Crystal  Space group  Theory  Mean atomic volume [Å³/atom]  experiment
B2O3 (boron oxide)  #167  r²SCAN+rVV10  9.6  B2O3 (P3121): volume = 9.05 Å³/atom (diffraction)
PbHg2Zn3Se6  #8  PET-MAD-S 1.6 (machine-learned potential)  26.8  -
BaSrTiRuO6  #99  MACE-MPA-0 (machine-learned potential)  12.9  -
MgO  P42/mnm  rigid-ion Morse (force field)  12.6  MgO (Fm-3m): volume = 9.33 Å³/atom (298 K, diffraction)
ordered LiTa0.25Nb0.75O3  #146  MACE-MPA-0 (machine-learned potential)  11.1  -
Ta3Nb3PN5  #5  LDA  11.3  -
CdGeN2 (cadmium germanium nitride)  #156  PET-OMAD-S (machine-learned potential)  13.4  -
ordered Cd0.4Hg0.2Zn0.4Se0.2S0.8  #8  PBEsol  23.6  -
CdCu2  #139  PBE  14.9  -
CdHgSe2  P-4m2  Stillinger-Weber (force field)  27.9  -
CaC2-type lanthanum dicarbide  -  SevenNet-0 (machine-learned potential)  17.1  volume = 16.95 Å³/atom (diffraction)
PdAuPb4  #97  RPBE  26.8  -